Simulation summary

| Compound | Symmetry | Case | Functional | Remark | Highest Γ-point phonon frequency [cm^-1] | lab value |
|---|---|---|---|---|---|---|
| MgZnBiI | P3m1 | - | PBEsol | without LO-TO splitting | 268 | - |
| vanadium(IV) sulfide | - | nanosheet | LDA | without LO-TO splitting | 464 | - |
| Ga<sub>2</sub>InN<sub>3</sub> | I-4m2 | - | r²SCAN | without LO-TO splitting | 660 | - |
| GaO<sub>3</sub>Sc | R3c | - | PBEsol | without LO-TO splitting | 643 | - |
| Se<sub>2</sub>Sn<sub>3</sub>Te | P-3m1 | (0001) biaxial strain, ε = -1.5% | PBEsol | without LO-TO splitting | 155 | - |
| hcp cobalt metal | - | - | r²SCAN | without LO-TO splitting | 118 | - |
| LaO<sub>6</sub>RuSc<sub>2</sub> | R3 | - | PBEsol | without LO-TO splitting | 622 | - |
| MoN<sub>2</sub>Ti | P6<sub>3</sub>/mmc | (0001) biaxial strain, ε = -1% | PBE | without LO-TO splitting | 604 | - |
| Si<sub>2</sub>Th<sub>3</sub> | P4/mbm | (100) biaxial strain, ε = +2% | PBEsol | without LO-TO splitting | 332 | - |
| ordered In<sub>0.5</sub>Ga<sub>0.5</sub>N | P3m1 | ε_[11-20] = -1%, uniaxial | GFN1-xTB (tight binding) | without LO-TO splitting | 467 | - |
| Au<sub>2</sub>GaS<sub>4</sub>Sc | P-3m1 | - | r2SCAN+D3(BJ) | without LO-TO splitting | 442 | - |
| TiS2 | P-3m1 | -1.2% uniaxial strain along [1-100] | PBE+D3(BJ) | without LO-TO splitting | 385 | - |
| rutile germanium(IV) oxide | - | (001) biaxial strain, ε = +2.25% | PBE | without LO-TO splitting | 751 | unstrained GeO2 (rutile, P42/mnm): highest zone-centre phonon = 870 cm⁻¹ (single crystal, nonpolarized backscattering Raman) |
| hexagonal close-packed platinum | - | - | MACE-MPA-0 (machine-learned potential) | without LO-TO splitting | 155 | - |
| NaSrP | P-62m | +1% biaxial strain in the (0001) plane, other dimensions held | PBE | without LO-TO splitting | 230 | - |
| TiWCoAl5 | P4/mmm | - | LDA | without LO-TO splitting | 398 | - |
| Ge<sub>2</sub>Ru<sub>2</sub>Th | I4/mmm | - | PBEsol | without LO-TO splitting | 290 | - |
| nickelous iodide | - | nanosheet | PW91+U | without LO-TO splitting | 180 | - |
| Fe<sub>5</sub>Ni | P-3m1 | - | MACE-MPA-0 (machine-learned potential) | without LO-TO splitting | 205 | - |
| Hf<sub>2</sub>KLaO<sub>6</sub> | P4/mmm | - | r2SCAN+D3(BJ)-ATM | without LO-TO splitting | 790 | - |
| Pb2TiZrO6 | Pmm2 | - | MACE-MPA-0 (machine-learned potential) | doubtful: it relaxed to a cell whose proportions differ from the given one's by over 8%; without LO-TO splitting | 739 | - |
| platinous sulfide | P4<sub>2</sub>/mmc | - | PET-MAD-S 1.6 (machine-learned potential) | without LO-TO splitting | 475 | - |
| GeInSbSe<sub>4</sub> | I-4m2 | - | SevenNet-0 (machine-learned potential) | without LO-TO splitting | 135 | - |
| indium monoantimonide | - | - | PET-MAD-S 1.6 (machine-learned potential) | without LO-TO splitting | 176 | highest zone-centre phonon = 184.8 cm⁻¹ |
| Co<sub>2</sub>IrTa | P4/mmm | +1.12% [110]/[001] shear strain | PET-OMat-S (machine-learned potential) | without LO-TO splitting | 238 | - |
| Zn2SSe | P3m1 | -1% biaxial strain in the (0001) plane | Stillinger-Weber (force field) | without LO-TO splitting | 450 | - |
| cubic perovskite KSnI3 | Pm-3m | at 2 GPa | LDA | doubtful: the k-mesh, or the interpolation on it, may be too coarse; without LO-TO splitting | 103 | - |
| α-yttrium | - | - | r²SCAN | without LO-TO splitting | 159 | - |
| L12-ordered NiPd<sub>3</sub> | - | - | EAM (force field) | without LO-TO splitting | 228 | - |
| ordered Si<sub>0.5</sub>Ge<sub>0.5</sub> | F-43m | in the SiSn lattice | AM05 | without LO-TO splitting | 306 | Si0.5Ge0.5 (diamond-type random alloy, Fd-3m): highest zone-centre phonon = 490 cm⁻¹ (film, 300 K, Raman scattering) |
| ordered Ge<sub>0.75</sub>Si<sub>0.25</sub> | P3m1 | +3.6% [1-100]/[0001] shear strain | PBEsol | without LO-TO splitting | 395 | - |
| Co<sub>3</sub>IrSi<sub>4</sub> | R3 | - | PET-OMat-S (machine-learned potential) | without LO-TO splitting | 430 | - |